First-principles data

r2SCAN+rVV10 run on C10H8N2 [P21/c], at 3 GPa finished: V/N = 9 Å^3/atom [experiment: C10H8N2 (P21/c) at ambient pressure: volume = 10.67 Å³/atom (100 K, diffraction)]
DFT (PBEsol) run on Os4Ni5 [I4/mmm] finished: softest optical mode frequency at q = 0 (negative if unstable) = 113.6 1/cm
MACE-MPA-0 (machine-learned potential) run on Ti4MoCo [Cmmm] finished: ΔH_f = -0.2 eV atom⁻¹
rev-vdW-DF2 run on SnTi3S8 [R-3m] finished: N(E) within ~0.4 eV of E_F = 0.199 states/eV per atom
DFT (PBEsol) run on Pb4GaTaO8 [Cmmm], at 2 GPa finished: V/N = 14 Å^3/atom
optB88-vdW run on cobalt distannide [I4/mcm], -2.25% uniaxial strain along [001] finished: N(E) within ~0.2 eV of E_F = 0.554 states/eV per atom, E_strain = 4.005 meV atom⁻¹, uniaxial stress (tension positive) = -3.306 GPa
r2SCAN+rVV10 run on B2PAs [I-42d], -0.8% uniaxial strain along [001] finished: calculated energy gap = 1.2 eV
hybrid DFT (HSE06) run on NbAs2 [C2/m], started as C2/m finished: calculated energy gap = 0.0 eV [experiment: band gap = 0 eV (a metal, no gap)]